{"compound": "InN (indium nitride)", "space_group": "P6̄m2, hexagonal", "method": "MS2", "remark": "doubtful: it includes the strain energy of another functional's geometry", "relative energy vs. the wurtzite polymorph [meV per atom]": 515.5}
{"compound": "In₄P₂AsSb", "space_group": "P4̄m2, tetragonal", "system": "biaxial ε∥ = -1.5%, (001) plane", "method": "PBE+D3(BJ)", "softest optical mode frequency at q = 0 (negative if unstable) [cm-1]": 46.22}
{"compound": "In₃Ni₂", "space_group": "C2/m, monoclinic", "system": "at a pressure of 0.5 GPa", "method": "vdW-DF-C09", "calculated electronic band gap [eV]": 0.0}
{"compound": "CdTe (cadmium telluride)", "system": "uniaxially strained by -0.5% along [001]", "method": "r2SCAN", "remark": "without LO-TO splitting", "top zone-centre optical mode [cm-1]": 137, "measured": "unstrained CdTe (F-43m): highest zone-centre phonon = 141 cm⁻¹ (Raman scattering)"}